DFT (PBEsol) run on MgPbZr2S6 (space group Pmm2), -1% biaxial strain in the (100) plane (remark: doubtful: the cells may differ in a second way, such as a distortion that only some of them made, so their differences needn't come from the stated change) finished: strain energy Es = 1.264 meV atom⁻¹, average in-plane normal stress (+ tensile, − compressive) = -0.788 GPa
DFT (PBEsol) run on ordered Rb₀.₅Li₀.₅Te (space group P6₃/mmc), under an applied pressure of 1.5 GPa finished: volume = 33.7 A^3/atom
PBE+SOC run on SbNbC₂, atomically thin sheet, uniaxial ΔL/L0 = +2.4% along the in-plane direction orthogonal to a shortest lattice vector (remark: doubtful) finished: E_vac − E_VBM = 5.71 eV
DFT (PBEsol) run on ordered RuGe₀.₅Si₀.₅ (space group Pmn2₁), +0.5% equibiaxial strain in (001) finished: a = 2.989 Å, length of lattice vector b = 5.890 Å, cell length c = 6.343 Å, density ρ = 9.006 g/cm³, mean nearest-neighbor separation = 2.461 Å, shortest bond length from Ru to its first coordination sphere = 2.441 Å
DFT (r2SCAN) run on TaNbC2 (space group P-6m2) finished: volume = 13.1 A^3/atom
HSE06@PBE run on SnHfPb₂O₆ (space group P4/mmm) finished: calculated E_gap = 3.66 eV
HSE06@PBE run on ordered Cd₀.₅Zn₀.₅Se (space group R3m), +1.5% equibiaxial strain in (0001) finished: calculated E_gap = 1.57 eV [lab value: unstrained Cd0.5Zn0.5Se (alloy, F-43m): band gap = 2.1 eV (experimental value quoted from Adachi's 2009 compilation)]
DFT (PBEsol) run on Al2Si2O7 (space group Fd-3m), at 6 GPa (remark: without LO-TO splitting) finished: highest optical phonon frequency at Γ = 999 cm^-1
DFT (PBE) run on Tl₃ClBr₂ (space group P-6m2), -1.2% equibiaxial strain in (0001) finished: out-of-plane strain ε⊥ for the (0001) orientation = 1.077 %
DFT (LDA) run on L12 Al₃Li finished: calculated E_gap = 0.00 eV
DFT (PBE) run on Ni₂SrGe₂ (space group I4/mmm), +3% strain along the [001] axis, no transverse cell relaxation finished: electronic density of states near the Fermi level (within about 0.2 eV) = 0.638 states/eV per atom, strain energy Es = 3.841 meV atom⁻¹, axial stress under uniaxial loading (tensile positive) = 2.263 GPa
PBE+U run on V₂Hg₂OF₆ (space group I4₁/amd) finished: a = 7.717 Å, cell length c = 10.94 Å
CHGNet 0.3.0 (machine-learned potential) run on ordered Sn₀.₅Ge₀.₅O₂ (space group Cmmm) finished: lowest zone-center optical phonon frequency (negative if imaginary) = 97.51 cm^-1
DFT (PBEsol) run on WTeSe, sheet finished: lowest zone-center optical phonon frequency (negative if imaginary) = 81.49 cm^-1
DFT (PBEsol) run on w-BN (space group P63mc), +1% biaxial strain in the (11-20) plane finished: strain energy Es = 3.558 meV atom⁻¹, average in-plane normal stress (+ tensile, − compressive) = 10.01 GPa
PBE+D3(BJ) run on ZnTiO3 (space group C2/m), on the lattice of ZnSnO3 finished: calculated Eg^dir = 2.458 eV [lab value: unstrained ZnTiO3 (R-3): band gap = 3.06 eV]
DFT (PBEsol) run on SnZrPb₂O₆ (space group P4mm), at the lattice parameters of Pb₂ZrTiO₆ finished: average electron effective mass = 0.35 m_e
GFN1-xTB (tight binding) run on 2H-carborundum, shear strain of +1.5% between the [1-100] and [0001] directions finished: average electron effective mass = 0.55 m_e [lab value: unstrained SiC (α, wurtzite, P63mc): electron mass = 0.6 m_e]
hybrid DFT (HSE06) run on Ga3AlAs3Sb (space group P3m1), +2.4% biaxial strain in the (10-10) plane (remark: doubtful: the step to a band edge, which was taken from another method's bands, may not hold here) finished: calculated E_gap = 0.00 eV
PBE0 run on tetragonal germanium oxide, TiO2 (rutile) type input geometry finished: calculated Eg^dir = 3.525 eV [lab value: band gap = 4.68 eV (rutile)]
MS2 run on ordered Sn₀.₄Si₀.₆ (space group R3m) (remark: doubtful: it includes the strain energy of another functional's geometry) finished: E_f = 0.21 eV/atom
GFN1-xTB (tight binding) run on ordered MoS₀.₅Se₁.₅ (space group P-3m1), P-3m1 ordering, 5% unlike pairs (remark: doubtful: it relaxed to a cell whose proportions differ from the given one's by over 8%) finished: energy per atom referenced to the P-6m2 atomic arrangement = 13.17 meV atom⁻¹
DFT (r2SCAN) run on PbCa₃ (space group Pm-3m), -1% equibiaxial strain in (110) (remark: doubtful: the average over energy may be far from the value at the Fermi level itself, and can even change the other way) finished: electronic density of states near the Fermi level (within about 0.2 eV) = 0.319 states/eV per atom, average band velocity magnitude at EF = 1.592 10⁵ m/s
DFT (PBEsol) run on ordered Hf₀.₁₂₅Ti₀.₈₇₅Si (space group Fmmm), +1% equibiaxial strain in (100) finished: volume = 14.7 A^3/atom
DFT (PBE) run on RbLaHfZrO6 (space group Cm) finished: harmonic mean of the directional hole effective masses = 1.415 m_e
PBE+D3(BJ) run on VWS₂Se₂ (space group P3m1), -2% equibiaxial strain in (0001) finished: a = 3.151 Å, cell length c = 12.32 Å, density ρ = 7.158 g/cm³, mean nearest-neighbor separation = 2.405 Å, shortest bond length from W to its first coordination sphere = 2.397 Å, maximum first-shell W–neighbour separation r_max = 2.522 Å
DFT (PBE) run on InAu2Sb3 (space group Imm2), on the lattice of InGa2Sb3 finished: electronic density of states near the Fermi level (within about 0.2 eV) = 0.638 states/eV per atom
DFT (PBE) run on Hg₄CsAs₃ (space group P4/mmm) finished: density ρ = 8.226 g/cm³, mean nearest-neighbor separation = 2.954 Å
AM05 run on hexagonal nickel sulphide finished: lowest zone-center optical phonon frequency (negative if imaginary) = 98.20 cm^-1
SevenNet-l3i5 (machine-learned potential) run on Al₂Ga₂Ba (space group C2/m) finished: bulk modulus B0 = 48 GPa
MEAM (force field) run on Ni₃Fe₂Mn (space group C2/m), uniaxial [100] strain of -3% finished: strain energy Es = 6.419 meV atom⁻¹, axial stress under uniaxial loading (tensile positive) = -5.838 GPa
DFT (PBEsol) run on La2MnHfO6 (space group P4/mmm), at 3 GPa finished: magnetic moment per atom = 0.26 Bohr magnetons per atom